First-principles data

| compound | symmetry | system | theory | remark | result | measured |
|---|---|---|---|---|---|---|
| monoclinic La3Cu2Zn4 | C2/m, no. 12 | +3.6% shear deformation between [100] and [010] | DFT-HSE06 | - | density of states within about 0.2 eV of the Fermi level 0.668 states/eV per atom; energy relative to the unstrained cell 1.552 meV/atom; shear stress 0.653 GPa | - |
| tetragonal NiAu3In | I4mm, no. 107 | 10 GPa | vdW-DF3-opt1 | - | density of states within about 0.2 eV of the Fermi level 0.484 states/eV per atom | - |
| trigonal Pt2Ni3Pb4 | P3m1, no. 156 | -2.25% biaxial (0001) strain at constant perpendicular cell length | MS-B86bl | - | density of states within about 0.2 eV of the Fermi level 0.488 states/eV per atom | - |
| tetragonal Zr4TaN4 | I4/m, no. 87 | - | DFT (LDA) | - | density of states within about 0.2 eV of the Fermi level 0.324 states/eV per atom | - |
| tetragonal Ti2SiBiTe2 | P-4m2, no. 115 | - | BEEF-vdW | - | density of states within about 0.2 eV of the Fermi level 0.543 states/eV per atom; shear modulus (Hill average) 38.09 GPa; Young's modulus (Hill average) 97.93 GPa; elastic constant C11 115.0 GPa; elastic constant C12 71.62 GPa; elastic constant C13 41.71 GPa | - |
| rhombohedral Nb3Mo2Cu2 | R3m, no. 160 | 3 GPa | DFT-PBEsol | doubtful: the average over energy may be far from the value at the Fermi level itself, and can even change the other way | density of states within about 0.2 eV of the Fermi level 1.106 states/eV per atom | - |
| tetragonal Pd5Hg | P4/mmm, no. 123 | - | DFT-PBEsol | doubtful | density of states within about 0.2 eV of the Fermi level 1.365 states/eV per atom | - |
| tetragonal MgNi5Sn | P4/mmm, no. 123 | at the lattice parameters of MgPd5Sn | LAK | - | density of states within about 0.2 eV of the Fermi level 0.808 states/eV per atom; spin polarisation near the Fermi level -59.98 %; largest spin moment on one atom 0.744 μB | - |
| L10 iron platinum | - | - | PBEsol+SOC | - | density of states within about 0.2 eV of the Fermi level 0.677 states/eV per atom; largest spin moment on one atom 2.833 μB; largest orbital moment on one atom, in size 0.062 μB | ordered moment = 2.8 μB (for Fe, by neutron diffraction, on a bulk sample) |
| tetragonal NiCu3Al | I4mm, no. 107 | 5 GPa | vdW-DF-cx | - | density of states within about 0.2 eV of the Fermi level 0.425 states/eV per atom | - |
| hcp aluminum | P63/mmc, no. 194 | 5 GPa | DFT (LDA) | - | density of states within about 0.2 eV of the Fermi level 0.406 states/eV per atom; mean Fermi velocity 14.53 10⁵ m/s | - |
| orthorhombic ordered ScTe0.75Se0.25 | Cmmm, no. 65 | uniaxial strain ∥ [100]: +2.4%, transverse dimensions constant | DFT (LDA) | - | density of states within about 0.2 eV of the Fermi level 0.691 states/eV per atom | - |
| cubic Rb2AuNiF6 | Fm-3m, no. 225 | at the lattice parameters of Rb2AgNiF6 | DFT-PBEsol | - | density of states within about 0.2 eV of the Fermi level 0.124 states/eV per atom; spin polarisation near the Fermi level 90.03 %; largest spin moment on one atom 1.009 μB | - |
| Sc5P4Se | Immm | - | DFT-r2SCAN | - | density of states within about 0.2 eV of the Fermi level 0.181 states/eV per atom | - |
| TaNb4W5 | P4/mmm | - | DFT-r2SCAN | - | density of states within about 0.2 eV of the Fermi level 0.666 states/eV per atom; shear modulus (Hill average) 70.32 GPa; Young's modulus (Hill average) 192.7 GPa; elastic constant C11 373.7 GPa; elastic constant C12 179.2 GPa; elastic constant C13 184.3 GPa | - |
| cubic VSi4 | Im-3m, no. 229 | - | DFT (LDA) | - | density of states within about 0.2 eV of the Fermi level 0.529 states/eV per atom | - |
| Ca5PdCu4 | P4/mmm | - | DFT-HSE06 | - | density of states within about 0.2 eV of the Fermi level 0.495 states/eV per atom | - |
| NaCl-type cupric oxide | - | - | DFT (LDA) | - | density of states within about 0.2 eV of the Fermi level 0.677 states/eV per atom; mean Fermi velocity 4.956 10⁵ m/s; shear modulus (Hill average) 60.40 GPa; Young's modulus (Hill average) 166.9 GPa; elastic constant C11 327.8 GPa; elastic constant C12 189.4 GPa | CuO (C2/c): shear modulus = 47 GPa (polycrystal, measured elastic data extrapolated to full density), Young's modulus = 125 GPa (polycrystal, measured elastic data extrapolated to full density) |
| tetragonal YSc2InN | P4/mmm, no. 123 | - | BLYP | - | density of states within about 0.2 eV of the Fermi level 0.513 states/eV per atom | - |
| tetragonal ordered W1.5Mo1.5Ni | P4mm, no. 99 | +4.5% shear deformation between [001] and [110] | DFT-HSE06 | - | density of states within about 0.2 eV of the Fermi level 0.624 states/eV per atom; energy relative to the unstrained cell 12.23 meV/atom; shear stress 6.289 GPa | - |
| Ca2Sn4BiSb3 | Pm | - | DFT-r2SCAN | - | density of states within about 0.2 eV of the Fermi level 0.336 states/eV per atom | - |
| Mo3S5Te | P3m1 | - | r2SCAN+rVV10 | - | density of states within about 0.2 eV of the Fermi level 0.346 states/eV per atom | - |
| orthorhombic Li7Cu | Cmmm, no. 65 | +3% shear deformation between [010] and [100] | DFT (LDA) | - | density of states within about 0.2 eV of the Fermi level 0.394 states/eV per atom; energy relative to the unstrained cell 0.798 meV/atom; shear stress 0.543 GPa | - |
| tetragonal SrCuMnGe2 | I-4m2, no. 119 | [001] axis strained uniaxially by +1% | DFT-HSE06 | - | density of states within about 0.2 eV of the Fermi level 0.225 states/eV per atom; spin polarisation near the Fermi level 25.53 %; largest spin moment on one atom 4.263 μB | - |
| orthorhombic Ta3ZnN | Cmcm, no. 63 | 6 GPa | DFT-PBEsol | - | density of states within about 0.2 eV of the Fermi level 0.387 states/eV per atom | - |
| NbTaS2Se2 | C2/m | - | TM | - | density of states within about 0.2 eV of the Fermi level 0.548 states/eV per atom | - |
| orthorhombic VMoN2 | Pmm2, no. 25 | - | DFT-HSE06 | - | density of states within about 0.2 eV of the Fermi level 0.351 states/eV per atom; mean Fermi velocity 5.438 10⁵ m/s | - |
| Y2Ir2Co | Immm | at 10 GPa | N12 | - | density of states within about 0.2 eV of the Fermi level 0.985 states/eV per atom; spin polarisation near the Fermi level -42.33 %; largest spin moment on one atom 0.751 μB | - |
| tetragonal CaSc2Pt3 | P4/mmm, no. 123 | [001] axis strained uniaxially by +1.5% | DFT-r2SCAN | - | density of states within about 0.2 eV of the Fermi level 0.515 states/eV per atom; energy relative to the unstrained cell 1.159 meV/atom; uniaxial stress, positive in tension 1.374 GPa | - |
| TiCo2Si6 | P-3m1 | -3% biaxial strain in the (11-20) plane | BLYP | - | density of states within about 0.2 eV of the Fermi level 0.367 states/eV per atom | - |
| cubic ScCu5 | F-43m, no. 216 | - | LDA+SOC | - | density of states within about 0.2 eV of the Fermi level 0.575 states/eV per atom | - |
| orthorhombic distrontium cuprate | Immm, no. 71 | +3% biaxial (100) strain at constant perpendicular cell length | BLYP | - | density of states within about 0.2 eV of the Fermi level 0.126 states/eV per atom | - |